1. ordered Zr0.5Ti0.5VO4 [P1]: PBEsol+SOC net magnetic moment μ 0.17 μB per atom
2. ordered Mg0.5Zn0.5S0.5Se0.25Te0.25 [Pm]: r²SCAN static relative permittivity 8.3
3. K2NaAgF6 [Fm-3m]: GGA-PBEsol (remark: doubtful: a missing or small moment may come from starting with too little spin, or none) mean density of states in a window of roughly ±0.2 eV centred on E_F 0.895 states/eV per atom
4. LaSc4 [I4/mmm]: GGA-PBEsol average volume per atom 25.7 Å³ per atom
5. Rb2Zn2OSe2 [C2/m], +1% axial strain in the [100] direction: LDA average volume per atom 22.6 Å³ per atom
6. HfZrO [P3m1], under +3.6% shear between [0001] and [1-100]: r²SCAN mean density of states in a window of roughly ±0.2 eV centred on E_F 0.250 states/eV per atom, average v_F 6.138 10⁵ m/s, Drude plasma energy ħω_p averaged over directions 4.229 eV, (ρλ)_avg over directions 18.45 10⁻¹⁶ Ω m², total energy per atom referenced to zero strain 7.049 meV atom⁻¹, shear stress τ 3.944 GPa
7. tetragonal SrC2, (100) biaxial strain, ε = -0.5%: GGA-PBEsol average volume per atom 18.4 Å³ per atom; vs measured: unstrained SrC2 (I4/mmm): volume = 19.09 Å³/atom (diffraction)
8. TiMo3Ru4 [P-6m2]: PBEsol+SOC mean density of states in a window of roughly ±0.2 eV centred on E_F 1.100 states/eV per atom
9. RbZnAlBr6 [P312]: r²SCAN (remark: without LO-TO splitting) highest optical phonon frequency at Γ 308 cm-1
10. BaTeF6 [Fm-3m]: HSE calculated electronic band gap 5.67 eV
11. PdAu2Zn2 [R-3m]: HSE (remark: without LO-TO splitting) highest optical phonon frequency at Γ 175 cm-1
12. Mg3Cu3S4Te2 [P3m1], at 1 GPa: LDA mean density of states in a window of roughly ±0.4 eV centred on E_F 0.568 states/eV per atom
13. MgB2C2 [Pnnm], at 10 GPa: r²SCAN lowest ω_opt(Γ) (< 0 if imaginary) 170.1 cm-1, orientation-averaged phonon thermal conductivity at 300 K 62.66 W/(m K), average lattice thermal conductivity of the isotopically pure crystal at 300 K 71.73 W/(m K)
14. MgVFe4 [F-43m], at the lattice parameters of MgTiFe4: r²SCAN (remark: doubtful) ⟨d_NN⟩ 2.565 Å, avg. NN distance at the V site (16 neighbors) 2.889 Å
15. ScPtZn [I4mm]: TM formation energy from the elements -0.79 eV atom⁻¹
16. Mo2CSi [Pmn21]: GGA-PBEsol Debye temperature from elastic wave velocities 565.5 K
17. BaCaNi [P21/m]: PET-OMat-S (machine-learned potential) formation energy from the elements -0.07 eV atom⁻¹
18. YVS4 [I41/a]: r²SCAN lowest ω_opt(Γ) (< 0 if imaginary) 73.76 cm-1
19. K2CaMgAs2 [P-4m2]: r²SCAN+rVV10 m_e* 0.19 mₑ
20. TlSbF4 [C2], -1% biaxial strain in the (001) plane: HSE lattice parameter along the a axis 7.788 Å, lattice parameter b 5.194 Å, length of lattice vector c 6.632 Å, density ρ 5.162 g/cc, ⟨d_NN⟩ 2.113 Å, shortest bond length from F to its first coordination sphere 1.944 Å
21. Ca2MoO5 [C2], at 3 GPa: LDA+U calculated electronic band gap 3.21 eV
22. ordered Cd0.6Zn0.4Se0.2S0.2Te0.6 [Cm]: TM (remark: doubtful: it includes the strain energy of another functional's geometry) formation energy from the elements -0.41 eV atom⁻¹
23. ordered Hf0.75Ti0.25C [I4/mmm]: PET-OMat-S (machine-learned potential) Hill-averaged shear modulus G_H 161.9 GPa, Hill Young's modulus E_H 394.2 GPa, C11 477.1 GPa, C12 106.7 GPa, C13 110.8 GPa, C33 479.9 GPa
24. Co3Ni [Pm-3m], at 1.5 GPa: MEAM (force field) lowest ω_opt(Γ) (< 0 if imaginary) 210.8 cm-1